{"formula": "(010) ZnBe3STeSe2 surface", "sg": "Cm", "case": "3.8 Å thick film", "xc": "HSE06@PBE", "electron affinity [eV]": 3.5}
{"formula": "2H-stannic sulfide", "sg": "P-3m1", "case": "freestanding sheet, 4-layer", "xc": "LDA", "electron affinity [eV]": 5.6, "measured": "SnS2 (P-3m1): electron affinity = 4.16 eV (single crystal, 300 K, slight surface contamination, possible band bending, XPS and IPES)"}
{"formula": "zinc telluride (ZnTe)", "sg": "F-43m", "case": "(110) slab, 4.4 Å thick film", "xc": "HSE06@PBE", "electron affinity [eV]": 2.7, "measured": "ZnTe (F-43m): electron affinity = 3.53 eV"}
{"formula": "TiO2(B)", "sg": "C2/m", "case": "(100) surface, 17.6 Å film", "xc": "PBE", "electron affinity [eV]": 4.7, "measured": "TiO2 (phase not stated): electron affinity = 4.1 eV (from conduction band minimum versus vacuum)"}